Q: What does MACE-MPA-0 (machine-learned potential) give for Co$_3$IrSi$_4$ in Pm?
A: The mean atomic volume is 12.4 Å³ per atom.

Task: estimate the PBE+U result for CoBa$_2$SO$_6$ in C2.
Answer: mean atomic volume 12.8 Å³ per atom

Q: What does DFT-PBE give for Pt$_2$GeSi in Pmc2$_1$?
A: The density of states within about 0.2 eV of the Fermi energy is 0.251 states/eV per atom.

Q: What does DFT-r2SCAN give for Mg3ZnS4 in P3m1?
A: The calculated E$_g$^dir is 3.312 eV.

Q: What does DFT-r2SCAN give for La2FeCoO6 in P21/c?
A: The largest single-site spin moment (m$_{max}$) is 3.930 Bohr magnetons.

Task: estimate the DFT-r2SCAN result for SrGaGeH in P3m1 (remark: without LO-TO splitting).
Answer: highest-frequency Γ mode without LO–TO splitting 1192 cm-1

Q: What does DFT-PBE give for HfWO5 in I4mm (at 3 GPa) (remark: doubtful)?
A: The mean atomic volume is 19.2 Å³ per atom.

Q: What does DFT-PBE give for SnZr$_2$HfS$_8$ in C2/m?
A: The average Zr-site bond length (6 nearest neighbors) is 2.584 angstrom.

Q: What does r2SCAN+D3(BJ) give for Sn2ZnO3 in P4/nmm?
A: The formation energy from the elements is -1.35 eV/atom.

Task: estimate the PET-OMat-S (machine-learned potential) result for Zn$_2$CuNi in Pmmm (+2.4% biaxial strain in the (010) plane, other dimensions held) (remark: without LO-TO splitting).
Answer: highest-frequency Γ mode without LO–TO splitting 209 cm-1

Task: estimate the DFT-PBEsol result for copper gallium diselenide (CuGaSe$_2$) in P4/mmm.
Answer: ρ 6.785 g/cm^3, average distance from each atom to its closest neighbor 2.589 angstrom, a-axis lattice constant 3.710 angstrom, lattice constant c 5.177 angstrom and shortest Cu nearest-neighbor distance 2.589 angstrom
When CuGaSe2 (chalcopyrite, I-42d) is measured, the density is 5.57 g/cm³ (X-ray density, X-ray diffraction).

Q: What does DFT-PBE give for InAgPdFe in F$\bar{4}$3m (at 4 GPa)?
A: The N(E$_F$) is 0.630 states/eV per atom, the mean carrier speed at the Fermi energy is 4.300 10⁵ m/s, the spin polarization P close to the Fermi level is -49.99 % and the largest single-site spin moment (m$_{max}$) is 2.966 Bohr magnetons.

Task: estimate the DFT-PBEsol result for BiP in R3m (remark: without LO-TO splitting).
Answer: highest-frequency Γ mode without LO–TO splitting 207 cm-1

Q: What does DFT-PBEsol give for a free-standing 2D crystal of SnGeTe$_2$ (+4% biaxial strain in its plane)?
A: The calculated E$_{gap}$ is 0.99 eV.

Q: What does PET-OMAD-S (machine-learned potential) give for MoTi$_4$N$_5$ in R$\bar{3}$m?
A: The mean atomic volume is 9.4 Å³ per atom.

Task: estimate the DFT-PBE result for chalcopyrite copper aluminum disulfide (+2% uniaxial strain along [100], other dimensions held).
Answer: reciprocal of the direction-averaged inverse hole effective mass 0.736 m0, E(ε) − E(0) 2.322 meV per atom and σ (uniaxial, tension positive) 2.109 GPa
Experimentally, unstrained CuAlS2 (I-42d) has a hole mass of 1.1 m_e (single crystal, heavy holes, topmost valence band V1, from exciton translation mass 1.0-1.3, exciton reflectivity analysis).

Task: estimate the DFT-PBEsol result for monoclinic hafnium oxide in P2$_1$/c.
Answer: min. optical phonon freq. at Γ (imag. as negative) 118.2 cm-1, ⟨ε$_∞$⟩ 4.892 and long-wavelength index of refraction (isotropic average) 2.212
Experimentally, HfO2 (monoclinic, P21/c) has a refractive index of 2.01 (film, at 550 nm, spectroscopic ellipsometry). Experimentally, HfO2 (phase not stated) has an electronic permittivity of 4 (from refractive index squared).

Q: What does DFT-PBEsol give for a sheet of HfTiSe6 (on the lattice of HfTiS6)?
A: The average distance from each atom to its closest neighbor is 2.528 angstrom, the geometric thickness (center to center of the outermost atoms) is 6.223 angstrom and the avg. 1NN shell distance (Se site) is 2.594 angstrom.

Q: What does DFT-PBE give for Al$_2$ZnP$_2$I$_2$ in C2?
A: The m$_e$* is 0.46 m0.

Task: estimate the PET-MAD-S 1.6 (machine-learned potential) result for rhombohedral bismuth (+0.75% biaxial strain in the (0001) plane) (remark: without LO-TO splitting).
Answer: highest-frequency Γ mode without LO–TO splitting 107 cm-1
Experiment gives unstrained Bi (rhombohedral, R-3m) a highest zone-centre phonon of 100 cm⁻¹ (inelastic neutron scattering).

Task: estimate the DFT-PBE result for MnRu in Pm$\bar{3}$m.
Answer: Debye temperature derived from elastic moduli 463.3 K

Task: estimate the SCAN result for Pd2GeSi in P21.
Answer: density of states within about 0.2 eV of the Fermi energy 0.283 states/eV per atom

Task: estimate the DFT-r2SCAN result for Ni$_3$Mn in P4/mmm.
Answer: net spin moment 0.00 μB per atom
Measurements on Ni3Mn (Pm-3m) find a saturation moment per atom of 1.015 μB (ordered, annealed 3 weeks at 470 C, extrapolated to infinite field and 0 K, specific magnetization).

Task: estimate the GFN1-xTB (tight binding) result for GeSi$_7$C$_8$ in P3m1.
Answer: min. optical phonon freq. at Γ (imag. as negative) 83.21 cm-1